MoRu5 (P-62m) by MS0 => volume 14 Å³/atom
NaCaLuH6 (#174), at 10 GPa by r²SCAN+rVV10 => volume 9 Å³/atom
delta-WN (P-6m2) by DFT-PBEsol => volume 10 Å³/atom [experiment: volume = 10.23 Å³/atom (diffraction)]
Mg2CuGaTe4 (I-42m) by MS2 => volume 30 Å³/atom
PtCu2 (#164) by CHGNet 0.3.0 (machine-learned potential) => volume 13 Å³/atom
Al3BN2P2 (P-4m2), at 8 GPa by optB88-vdW => volume 13 Å³/atom
CuInC4N4 (#215) by TPSS => volume 23 Å³/atom
BaMgIn3 (#119), (001)-plane biaxial strain: +0.5% by SevenNet-0 (machine-learned potential) => volume 31 Å³/atom
Zr6ScGa2P3 (#12) by r²SCAN+D3(BJ)-ATM => volume 20 Å³/atom
Pt3Al (#140) by r²SCAN-L => volume 15 Å³/atom
Mo2B3 (#44) by DFT-PBEsol => volume 10 Å³/atom
SrAu2P (I-4m2) by DFT-PBEsol => volume 22 Å³/atom